DFT results

trigonal Pb5CdS6 (P-3m1, #164) | DFT (r2SCAN) | volume 25.5 Å^3/atom
Zn5STe4 (R3m) | Stillinger-Weber (force field) | lowest optical phonon frequency at Γ (imaginary shown as negative) 36.90 cm^-1
orthorhombic TiGa (Pnma, #62) | MS-PBEl | calculated band gap E_g 0.00 eV
CdBeSSe (P3m1) | DFT (r2SCAN) | heat of formation -0.79 eV per atom
orthorhombic zinc monoarsenide (Pbca, #61), at 4 GPa | DFT (PBEsol) (remark: without LO-TO splitting) | ω_max(Γ) 266 cm^-1
hexagonal CaZnGe (P6_3/mmc, #194) | hybrid DFT (HSE06) | volume 22.0 Å^3/atom
monoclinic Sn5GeSi3C3 (Cm, #8), -1% biaxial strain in the (010) plane | hybrid DFT (HSE06) | volume 20.0 Å^3/atom
trigonal BaPBiO6 (P312, #149) | r2SCAN+D3(BJ)-ATM | volume 14.5 Å^3/atom
trigonal ordered In0.125Ga0.875Se0.75S0.25 (P3m1, #156), -1% uniaxial strain along [11-20] | HSEsol+SOC | calculated band gap E_g 1.75 eV
orthorhombic Li3MgLa2Pd4 (C222, #21) | DFT (r2SCAN) (remark: doubtful) | mixing energy relative to Mg2LaPd2 and Li2LaPd2 in the I4/mmm structure -10.79 meV per atom
tetragonal ordered TiPtNiIn0.5Al0.5 (P-4m2, #115), -0.5% uniaxial strain along [001] | DFT (PBEsol) | DOS within ~0.2 eV of E_F 0.787 states/eV per atom | E_strain 0.045 meV per atom | longitudinal stress in uniaxial tension (+) or compression (−) -0.259 GPa
tetragonal Cd3SnTe4 (I-42m, #121) | DFT (r2SCAN) (remark: doubtful) | electron band mass 0.27 m_e
tetragonal ordered Nb0.5Ta0.5Al3 (P4/mmm, #123) | MS-PBEl | volume 15.9 Å^3/atom
Zn3Se2Te (P3m1) | hybrid DFT (HSE06) | calculated band gap E_g 1.45 eV
tetragonal WRuAl2 (P4/mmm, #123) | vdW-DF-cx | DOS within ~0.2 eV of E_F 0.723 states/eV per atom | Fermi-surface average of v_F 4.533 10⁵ m/s
orthorhombic Ti2AgAl3 (Cmmm, #65) | TPSS | DOS within ~0.2 eV of E_F 0.495 states/eV per atom
cubic tetrafluorogermane (I-43m, #217) | DD-RSH-CAM | calculated minimum direct energy gap 14.10 eV
orthorhombic Cd2ZnSeTe2 (Imm2, #44) | Stillinger-Weber (force field) | volume 29.9 Å^3/atom
Ga5N4As (R3m) | DFT (r2SCAN) (remark: without LO-TO splitting) | ω_max(Γ) 666 cm^-1
hexagonal ScPtIn (P-62m, #189) | DFT (r2SCAN) | calculated density 10.12 g/cm3 | nearest-neighbor distance averaged over all atoms 2.791 Å | lattice parameter a 7.551 Å | cell parameter along the c axis 3.537 Å | average of the 10 shortest interatomic distances from the In site 2.988 Å; vs experiment: a = 7.546, c = 3.483 Å (single crystal, single-crystal X-ray diffraction)
orthorhombic nickel monogermanide | LAK | DOS within ~0.2 eV of E_F 0.297 states/eV per atom
cubic LiMoOsGa (F-43m, #216), on the lattice of LiMoOsAl | hybrid DFT (HSE06) | lowest optical phonon frequency at Γ (imaginary shown as negative) 172.6 cm^-1
orthorhombic ZrTiPbO2 (Cmcm, #63) | hybrid DFT (HSE06) | total magnetic moment per atom 0.25 μB/atom
rock salt indium(II) selenide, +3% uniaxial strain along [001] | DFT (r2SCAN) | DOS within ~0.2 eV of E_F 0.410 states/eV per atom | Fermi-surface average of v_F 9.416 10⁵ m/s | E_strain 1.014 meV per atom | longitudinal stress in uniaxial tension (+) or compression (−) 0.586 GPa
BaAg2NbS4 (I222) | DFT (PBEsol) | lowest optical phonon frequency at Γ (imaginary shown as negative) -40.35 cm^-1
orthorhombic HfAu4Si (Cmmm, #65), on the lattice of HfAu4Ga | PBEsol+SOC | calculated band gap E_g 0.00 eV
orthorhombic Mn5FeAl3 (Fmm2, #42) | DFT (r2SCAN) (remark: doubtful: a missing or small moment may come from starting with too little spin, or none) | B_0 225 GPa
CaHfSiO5 (C2/c) | DFT (r2SCAN) | lowest optical phonon frequency at Γ (imaginary shown as negative) -51.27 cm^-1 | mean electronic dielectric constant ε_∞ 3.342 | polarization-averaged long-wavelength refractive index 1.828
orthorhombic Mo2PtNi (Pmmm, #47) | DFT (LDA) | isotropic aggregate V_S 2.993 km s⁻¹ | Debye temperature from elastic wave velocities 418.3 K
tetragonal Ti3VC2N2 (P4mm, #99) | DFT (PBEsol) (remark: without LO-TO splitting) | ω_max(Γ) 701 cm^-1
trigonal CsRbHgF6 (P3m1, #156) | DFT (PBEsol) | heat of formation -1.81 eV per atom
rock salt rubidium chloride | r2SCAN0 | calculated band gap E_g 7.30 eV; vs experiment: band gap 8.2 eV (NaCl type)